Calculated properties

formula & space group & case & theory & result & measured \\
\hline
HfPtSi & F-43m & - & PBE0@PBE & calculated smallest direct gap 3.422 eV & - \\
vanadium monophosphide & P63/mmc & constrained to the TiP lattice & r2SCAN+SOC & density of states within about 0.2 eV of the Fermi level 1.118 states/eV per atom & - \\
wurtzite zinc monosulfide & - & - & LDA & hole mass (harmonic mean over directions) 0.432 m_e & hole mass 1.4 m_e (along c, top) \\
CdZnS2 & P-4m2 & - & PET-OMAD-S (machine-learned potential) & elastic constant C44 34.15 GPa; Poisson's ratio (Hill average) 0.338; longitudinal speed of sound in a polycrystal 4.659 km/s; transverse speed of sound in a polycrystal 2.304 km/s; elastic Debye temperature 275.4 K & - \\